DFT results

VTi$_{2}$GaO$_{8}$(010) slab (space group Pc), atoms: as cut / HSE06, as a correction to r2SCAN+rVV10 / ionisation energy calculated with HSE06: 7.65 eV / electron affinity (EA) from the HSE06 hybrid functional: 4.37 eV
AlNi$_{4}$Mg$_{12}$Ca$_{2}$LiO$_{20}$(010) slab (space group Cm) / HSE06, as a correction to r2SCAN+U+rVV10 (remark: from the mean of two faces 0.8 eV apart) / ionisation energy calculated with HSE06: 5.50 eV / electron affinity (EA) from the HSE06 hybrid functional: 0.65 eV
ZnSbAsO$_{6}$(100) slab (space group P4$_{2}$nm) / HSE06, with the vacuum from r2SCAN+rVV10 / ionisation energy calculated with HSE06: 9.37 eV / hybrid-functional (HSE06) electron affinity at the most stable facet: 6.81 eV
NH$_{4}$Rb$_{4}$Mn$_{2}$Cl$_{9}$(001) slab (space group I-4m2), against: CdTe / HSE06, as a correction to r2SCAN+rVV10 / ionisation energy calculated with HSE06: 6.09 eV / electron affinity (EA) from the HSE06 hybrid functional: 0.87 eV
dizinc titanate (Zn$_{2}$TiO$_{4}$) (space group I-42d), (110) face / HSE06, as a correction to r2SCAN+rVV10 (remark: about 1.4 eV less on a face of like energy) / ionisation energy calculated with HSE06: 9.43 eV / electron affinity (EA) from the HSE06 hybrid functional: 4.41 eV
CuLi$_{2}$Cs$_{3}$Te$_{3}$(001) slab (space group P-1) / HSE06, as a correction to r2SCAN+rVV10 / ionisation energy calculated with HSE06: 2.67 eV / hybrid-functional (HSE06) electron affinity at the most stable facet: 0.10 eV
AlGa$_{3}$O$_{6}$(010) slab (space group Pna2$_{1}$) / HSE06, as a correction to r2SCAN+rVV10 / ionisation energy calculated with HSE06: 9.10 eV / electron affinity (EA) from the HSE06 hybrid functional: 4.26 eV
CsLiZn2Al2Te6 (space group C2221), (010) surface / HSE06, as a correction to r2SCAN+rVV10 / ionisation energy calculated with HSE06: 1.40 eV / hybrid-functional (HSE06) electron affinity at the most stable facet: -0.37 eV
Nb$_{3}$NiF$_{18}$(0001) slab (space group R-3) / HSE06, as a correction to r2SCAN+rVV10 / ionisation energy calculated with HSE06: 11.83 eV / hybrid-functional (HSE06) electron affinity at the most stable facet: 8.53 eV
HfNiF$_{7}$(001) slab (space group P2$_{1}$) / HSE06, as a correction to r2SCAN+rVV10 / ionisation energy calculated with HSE06: 12.04 eV / hybrid-functional (HSE06) electron affinity at the most stable facet: 8.93 eV
GeSi2O6 (space group Pnma), (100) surface, against: GaAs / HSE06, as a correction to r2SCAN / ionisation energy calculated with HSE06: 9.60 eV / electron affinity (EA) from the HSE06 hybrid functional: 3.64 eV
Mo$_{3}$ZnF$_{20}$(021) slab (space group P-1) / HSE06, as a correction to r2SCAN+U+rVV10 (remark: about 0.8 eV more on a face of like energy) / ionisation energy calculated with HSE06: 10.64 eV / hybrid-functional (HSE06) electron affinity at the most stable facet: 6.81 eV
PbZnB$_{2}$O$_{6}$(100) slab (space group P2$_{1}$/c) / HSE06, as a correction to r2SCAN+rVV10 / ionisation energy calculated with HSE06: 8.43 eV / hybrid-functional (HSE06) electron affinity at the most stable facet: 5.91 eV
WMo2Te6 (space group Cmcm), (001) surface, against: TiO2 / HSE06, as a correction to r2SCAN+rVV10 / ionisation energy calculated with HSE06: 5.05 eV / electron affinity (EA) from the HSE06 hybrid functional: 3.82 eV
NiTc2O8 (space group P-3m1), (0001) surface / HSE06, with the vacuum from r2SCAN+rVV10 / ionisation energy calculated with HSE06: 9.37 eV / hybrid-functional (HSE06) electron affinity at the most stable facet: 5.19 eV
Al$_{4}$LiCsSb$_{2}$Te$_{4}$(061) slab (space group C2) / HSE06, as a correction to r2SCAN+rVV10 (remark: a learned potential puts a cut that couldn't be used 0.11 J/m² lower) / ionisation energy calculated with HSE06: 5.11 eV / hybrid-functional (HSE06) electron affinity at the most stable facet: 3.21 eV
Zn3WO6 (space group R3), (10-10) surface / HSE06, as a correction to r2SCAN+rVV10 (remark: a learned potential puts a cut that couldn't be used 0.46 J/m² lower) / ionisation energy calculated with HSE06: 6.92 eV / hybrid-functional (HSE06) electron affinity at the most stable facet: 2.82 eV
lithium bismuthate (LiBiO$_{3}$) (space group R-3), (0001) face / HSE06, as a correction to r2SCAN+rVV10 / ionisation energy calculated with HSE06: 8.18 eV / hybrid-functional (HSE06) electron affinity at the most stable facet: 5.51 eV
mercuric molybdate (HgMoO$_{4}$) (space group C2/c), (111) face / HSE06, with the vacuum from r2SCAN+rVV10 / ionisation energy calculated with HSE06: 8.15 eV / hybrid-functional (HSE06) electron affinity at the most stable facet: 4.63 eV
boron monoselenide (BSe) (space group C2/m), (20-1) face / HSE06, as a correction to r2SCAN+rVV10 / ionisation energy calculated with HSE06: 5.42 eV / hybrid-functional (HSE06) electron affinity at the most stable facet: 2.55 eV
NbCuF$_{8}$(010) slab (space group P2/c) / HSE06, with the vacuum from r2SCAN+rVV10 / ionisation energy calculated with HSE06: 11.80 eV / hybrid-functional (HSE06) electron affinity at the most stable facet: 8.07 eV
MoWS$_{4}$(001) slab (space group Pnma), against: TiO2 / HSE06, with the vacuum from r2SCAN+rVV10 / ionisation energy calculated with HSE06: 5.60 eV / electron affinity (EA) from the HSE06 hybrid functional: 4.11 eV
Cs2LiAlAsP (space group C2/m), (001) surface / HSE06, as a correction to r2SCAN+rVV10 / ionisation energy calculated with HSE06: 1.55 eV / hybrid-functional (HSE06) electron affinity at the most stable facet: -0.63 eV
InNHBr(010) slab (space group Pmn2$_{1}$), against: water / HSE06, as a correction to r2SCAN+rVV10 / ionisation energy calculated with HSE06: 7.17 eV / electron affinity (EA) from the HSE06 hybrid functional: 4.55 eV
Ba4Bi2RhIrO10 (space group C2), (001) surface / HSE06, as a correction to r2SCAN (remark: from the mean of two faces 0.7 eV apart) / ionisation energy calculated with HSE06: 2.78 eV / electron affinity (EA) from the HSE06 hybrid functional: 1.62 eV
Ca2DyTaO6 (space group R3), (11-20) surface, against: GaAs / HSE06, as a correction to r2SCAN (remark: a learned potential puts a cut that couldn't be used 0.33 J/m² lower; 4f levels left out) / ionisation energy calculated with HSE06: 7.50 eV / electron affinity (EA) from the HSE06 hybrid functional: 1.16 eV
LiLu2AgO4 (space group P-3m1), (0001) surface, against: InP / HSE06, as a correction to r2SCAN+rVV10 / ionisation energy calculated with HSE06: 4.80 eV / electron affinity (EA) from the HSE06 hybrid functional: 0.70 eV
zinc orthosilicate-II(110) slab / HSE06, as a correction to r2SCAN (remark: about 1.9 eV less on a face of like energy) / ionisation energy calculated with HSE06: 9.63 eV / electron affinity (EA) from the HSE06 hybrid functional: 4.89 eV
BeCu$_{2}$SiS$_{4}$(112) slab (space group I-4), against: water / HSE06, as a correction to r2SCAN+rVV10 (remark: from the mean of two faces 0.9 eV apart; a learned potential puts a cut that couldn't be used 0.11 J/m² lower) / ionisation energy calculated with HSE06: 7.07 eV / electron affinity (EA) from the HSE06 hybrid functional: 4.08 eV
Bi$_{5}$InO$_{18}$N$_{4}$F$_{2}$(001) slab (space group P2), atoms: as cut / HSE06, as a correction to r2SCAN+rVV10 / ionisation energy calculated with HSE06: 9.14 eV / electron affinity (EA) from the HSE06 hybrid functional: 5.30 eV
BaLiTeF(102) slab (space group P4/nmm), against: InP / HSE06, as a correction to r2SCAN+rVV10 / ionisation energy calculated with HSE06: 4.76 eV / electron affinity (EA) from the HSE06 hybrid functional: 1.38 eV
Sb2Se3 (space group Pnma), (100) surface / HSE06, as a correction to r2SCAN+rVV10 / ionisation energy calculated with HSE06: 5.26 eV / hybrid-functional (HSE06) electron affinity at the most stable facet: 3.91 eV; vs measured: ionisation energy 5.13 eV (orthorhombic, Pbnm setting, (100) face, XPS valence band edge and secondary electron cut-off); Sb2Se3 (Pnma): electron affinity 4.15 eV